crystal & space group & case & method & result & lab value \\
\hline
monoclinic Ba2 Cd1 Mg1 Se6 Zn2 & No. 12 & - & HSE & theoretical minimum direct band gap 2.866 eV & - \\
orthorhombic As2 Ca2 Zn1 & No. 36 & - & SevenNet-0 (machine-learned potential) & formation energy -0.99 eV/atom & - \\
cubic Ag2 In1 Y1 & No. 225 & - & SevenNet-l3i5 (machine-learned potential) & volume 21.6 Å³ per atom & volume = 20.66 Å³/atom (diffraction) \\
trigonal ordered InP0.75Sb0.25 & No. 156 & - & PBE0-1/3 & theoretical minimum direct band gap 1.191 eV & - \\
Ca3ZnO4 & Pm & - & MACE-MPA-0 (machine-learned potential) & volume 15.7 Å³ per atom & - \\
rhombohedral Al2 As3 Bi1 In2 & No. 160 & - & GGA-PBEsol & formation energy -0.16 eV/atom & - \\
orthorhombic F6 N1 O2 Pt1 & No. 65 & under 1 GPa & r2SCAN+D3(BJ) & net spin moment 0.10 μB/atom & - \\
orthorhombic ordered Zn0.75Cd0.25Te & No. 38 & - & HISS+SOC & lowest ω_opt(Γ) (< 0 if imaginary) 15.64 cm⁻¹ & - \\
pyrite-type GeN2 & - & under 10 GPa & GGA-PBEsol & theoretical E_gap 2.73 eV & - \\
orthorhombic AgInSe2 (silver indium selenide) & No. 31 & - & PET-OMat-S (machine-learned potential) & volume 29.3 Å³ per atom & AgInSe2 (I-42d): volume = 27.00 Å³/atom (diffraction) \\
tetragonal Ag1 Ga5 Zr1 & No. 123 & - & PET-OMat-S (machine-learned potential) & volume 18.7 Å³ per atom & - \\
rhombohedral Cs1 Sc1 Te2 & No. 160 & - & vdW-DF3-opt1 & volume 34.7 Å³ per atom & - \\